Calculations on Ti₃AlN₄ [P3m1] with DFT (r2SCAN) yield a volume of 11.7 Å³ per atom.
Calculations on CaMgGe [F4̄3m] with DFT (r2SCAN) yield a volume of 25.7 Å³ per atom.
Calculations on Ta₃V₂C₅ [Immm] with PET-MAD-S 1.6 (machine-learned potential) yield a volume of 10.3 Å³ per atom.
With SevenNet-0+D3(BJ) (machine-learned potential), we obtain for As₂S₃ (arsenious sulfide) [P2₁/c] a volume of 21.2 Å³ per atom. Experiment gives it a volume of 23.14 Å³/atom (diffraction).
Calculations on YAuGe [P6₃mc] with DFT-PBEsol yield a volume of 20.3 Å³ per atom. In the lab, YAuGe (P63mc) shows a volume of 20.52 Å³/atom (diffraction).
With DFT-PBE, we obtain for KBiO₃ (potassium bismuthate) [R3̄c] a volume of 15.4 Å³ per atom.
With MACE-MPA-0 (machine-learned potential), we obtain for HfGeO4 [Fmmm] a volume of 26.5 Å³ per atom. As measured, HfGeO4 (I41/a) has a volume of 10.34 Å³/atom (diffraction).
With PET-OMAD-S+D3(BJ) (machine-learned potential), we obtain for trigonal Se [P3221] a volume of 22.4 Å³ per atom. As measured, Se (P3221) has a volume of 27.26 Å³/atom (diffraction).
With DFT-PBE, we obtain for Ni₂Cu₃Ag [Amm2] a volume of 12.5 Å³ per atom.
With PET-OMat-S+D3(BJ) (machine-learned potential), we obtain for BiSbSe3 [R3m] a volume of 27.4 Å³ per atom.
With DFT-PBEsol, we obtain for ordered In₀.₇₅Al₀.₁₂₅Ga₀.₁₂₅N [Cm] a volume of 11.7 Å³ per atom.
With PET-OMAD-S (machine-learned potential), we obtain for ordered In₀.₂₅Ga₀.₂₅Al₀.₅P₀.₇₅As₀.₂₅ [Ima2] a volume of 22.1 Å³ per atom.
Calculations on clinopyroxene MgGeO3 [C2/c] with MACE-MPA-0 (machine-learned potential) yield a volume of 11.3 Å³ per atom. As measured, MgGeO3 (C2/c) has a volume of 10.88 Å³/atom (293 K, diffraction).
With SevenNet-l3i5+D3(BJ) (machine-learned potential), we obtain for 1T-stannic selenide [P3̄m1] a volume of 26.2 Å³ per atom. As measured, it has a volume of 25.74 Å³/atom (diffraction).
Calculations on Pb₃CdS₂Te₂ [C2/m] with DFT-PBEsol yield a volume of 27.8 Å³ per atom.
With DFT-PBEsol, we obtain for alumotantite (aluminum orthotantalate) a volume of 10.0 Å³ per atom. In experiments on AlTaO4 (Pbcn), the volume is 10.06 Å³/atom (diffraction).